GaBAsSb (space group #156) | r2SCAN | cell volume per atom: 20.7 Å3/atom
CuSe (space group P4/nmm) | vdW-DF-cx | cell volume per atom: 18.7 Å3/atom [experiment: CuSe (P63/mmc): volume = 19.31 Å³/atom (diffraction)]
Rb2WCl6 (space group #225), P = 1.5 GPa | r2SCAN | cell volume per atom: 25.5 Å3/atom [experiment: Rb2WCl6 (Fm-3m) at ambient pressure: volume = 27.42 Å³/atom (293 K, diffraction)]
SnPbHf2O6 (space group #38), -1% equibiaxial strain in (010) | r2SCAN | cell volume per atom: 14.0 Å3/atom
Zr4HfC2N3 (space group #139) | SevenNet-0 (machine-learned potential) | cell volume per atom: 12.5 Å3/atom
KNaGeAs2 (space group #46), -0.5% equibiaxial strain in (001) | PBE | cell volume per atom: 29.1 Å3/atom
Ag3Zn (space group #166) | PBEsol | cell volume per atom: 16.1 Å3/atom
Bi2O2Se (space group I4/mmm), +3.6% biaxial strain in the (110) plane | PET-OMAD-S (machine-learned potential) | cell volume per atom: 19.1 Å3/atom [experiment: unstrained Bi2O2Se (I4/mmm): volume = 18.49 Å³/atom (diffraction)]
CuAu-ordered In0.5Ga0.5Sb | PET-OMat-S (machine-learned potential) | cell volume per atom: 33.2 Å3/atom
CsKMgSe2 (space group #115), P = 1.5 GPa | SevenNet-0+D3(BJ) (machine-learned potential) | cell volume per atom: 32.8 Å3/atom
Sn3C2Ge (space group Cmc21) | PBEsol | cell volume per atom: 19.2 Å3/atom
AgAu2 (space group #63), +0.5% equibiaxial strain in (001) | PBE | cell volume per atom: 17.9 Å3/atom
ordered W0.75Mo0.25S0.25Se1.75 (space group #156) | rev-vdW-DF2 | cell volume per atom: 20.2 Å3/atom
ordered W0.5Mo0.5S3 (space group #123), P = 4 GPa | PET-OMAD-S (machine-learned potential) | cell volume per atom: 24.0 Å3/atom
Rb2GeS3 (space group #12), +3% equibiaxial strain in (001) | PBEsol | cell volume per atom: 31.3 Å3/atom [experiment: unstrained Rb2GeS3 (C2/m): volume = 30.40 Å³/atom (296 K, diffraction)]
tantalum(V) oxide (space group #65), +2% equibiaxial strain in (100) | optB88-vdW | cell volume per atom: 14.2 Å3/atom [experiment: unstrained Ta2O5 (Pmmm): volume = 12.73 Å³/atom (diffraction)]
ordered Co2Ge0.5Sn0.5 (space group #187) | PBE | cell volume per atom: 12.8 Å3/atom
stishovite (SiO2) (space group P42/mnm) | SevenNet-0 (machine-learned potential) | cell volume per atom: 8.0 Å3/atom [experiment: volume = 7.77 Å³/atom (300 K, diffraction)]
ordered MoS0.25Se1.25Te0.5 (space group #156), P3m1-type order, 12% pairs of dissimilar atoms | PBE+D3(BJ) | cell volume per atom: 20.4 Å3/atom
anti-NiAs-type niobium(III) nitride | r2SCAN | cell volume per atom: 10.7 Å3/atom [experiment: volume = 10.55 Å³/atom (diffraction)]
Cu2CrNiO4 (space group #13) | PBE+U | cell volume per atom: 11.4 Å3/atom
Au3In (space group Pmmn) | PET-MAD-S 1.6 (machine-learned potential) | cell volume per atom: 18.7 Å3/atom [experiment: volume = 17.98 Å³/atom (diffraction)]
MnPdPt3Ni3 (space group #99) | SevenNet-l3i5 (machine-learned potential) | cell volume per atom: 13.9 Å3/atom
K4SbTaO6 (space group P3), -1.5% uniaxial strain along [0001] | r2SCAN | cell volume per atom: 16.9 Å3/atom